[r2SCAN+rVV10] RaSeS (space group #123): ρ = 5.83 g/cc, energy relative to competing phases = 71 meV/atom, E_coh = 4.00 eV/atom
[r2SCAN+D4] NbOBr2 (space group C2): magnetic moment per atom = 0.00 μ_B/atom
[r2SCAN] LiBa3Pd6Ag2 (space group R-3m), no spin: volume per atom = 21.0 Å³ per atom
[DD-r2SCANH with spin-orbit coupling] TlTeF5 (space group Pnma): theoretical band gap Eg = 7.67 eV
[PBE] +1%-strained surface with H2N–Si(NH)–Si–SH dimers: E_strain + E_steric = 0.82 eV per dimer, ionisation energy = 3.78 eV
[band alignment in G0W0 (on r2SCAN's bands)] InLiGeO4(010) surface (space group #62): IP (G0W0) = 8.86 eV, E_vac − E_CBM (G0W0, most stable face) = 3.75 eV
[r2SCAN] AlMgLaS4 (space group #23): ρ = 3.30 g/cc, energy relative to competing phases = 94 meV/atom, E_coh = 4.77 eV/atom
[HSE06] LiAlS2 (space group Pna21): theoretical band gap Eg = 5.33 eV
[r2SCAN+rVV10] AlTlF4 (space group #15): volume per atom = 13.3 Å³ per atom; vs expt.: AlTlF4 (P4/mmm): volume 13.87 Å³/atom (diffraction)
[HSE (25% exact exchange in Si, 33% in Ge) defect energies with mass action] silicon doped with 10^16.95 zinc atoms/cm³ and 10^16.56 phosphorus atoms/cm³ at a growth temperature of 1100 °C: log₁₀ of the valence-band hole concentration in cm⁻³ = 16.47, solute supersaturation Δμ = 0.271 eV
[our DFT code (PBE)] Ag(100)/MgO/MnO heterostructure at −1.2% strain: surface work function = 3.20 eV, ΔE_ord = -40.0 meV, film stress = -2.39 N/m, interface separation work (W_sep) = 0.892 J m⁻²
[r2SCAN] Ir2OsNi2 (space group #12): magnetic moment per atom = 0.00 μ_B/atom
[r2SCAN+rVV10] TlTh2C2Te2(001) surface (space group #12): work function = 3.65 eV
[r2SCAN, against HSE06's band edges] Ca3SbAs (space group #62), H_i defect: donor ionization energy ΔED from the conduction band edge = 1.27 eV, Hi acceptor level above the VBM = 0.28 eV, ionization energy of the deepest defect level, measured from the nearer band edge = 0.28 eV
[r2SCAN+rVV10] scheelite-type W2BiNaO8 (space group #82): ρ = 7.75 g/cc, energy relative to competing phases = -13 meV/atom, E_coh = 5.80 eV/atom
[VASP (LDA)] 30 nm of Si with 1×10²¹ cm⁻³ P on 1×10¹⁷ cm⁻³ B, after 0.0025 s at 1250 °C: extent of dopant drive-in = 10.8 nm, sheet resistance = 141 Ω/sq, junction slope = 0.931 nm/decade, electrically active surface concentration = 44.4 10¹⁹ cm⁻³
[r2SCAN] BeZn2K2O4 (space group #9): volume per atom = 12.9 Å³ per atom
[r2SCAN] TiP-type ZrAs: ρ = 6.73 g/cc, energy relative to competing phases = -221 meV/atom, E_coh = 5.61 eV/atom, electronic DOS g(EF) = 0.34 per eV per atom
[r2SCAN] SrY2S4 (space group Fd-3m): ρ = 3.28 g/cc, energy relative to competing phases = 83 meV/atom, E_coh = 5.50 eV/atom; vs expt.: SrY2S4 (Th3P4 type, I-43d): density 4.25 g/cm³ (X-ray density)
[HSE06] zincblende BeSe (space group #216): theoretical Eg^dir = 5.44 eV; vs expt.: smallest direct gap 5.5 eV (zincblende, direct gap at zone centre)
[PBEsol] Ga2AsSb (ε = −2%): formation enthalpy from the binaries = 31.5 meV/atom
[HSE06] ZnO (space group R3m): volume per atom = 11.9 Å³ per atom; vs expt.: ZnO (P63mc): volume 11.90 Å³/atom (298 K, diffraction)
[r2SCAN] ErThRh2Ga4 (space group Amm2): E_f = -0.83 eV/atom
[r2SCAN] WV2O8 (space group #8): volume per atom = 13.0 Å³ per atom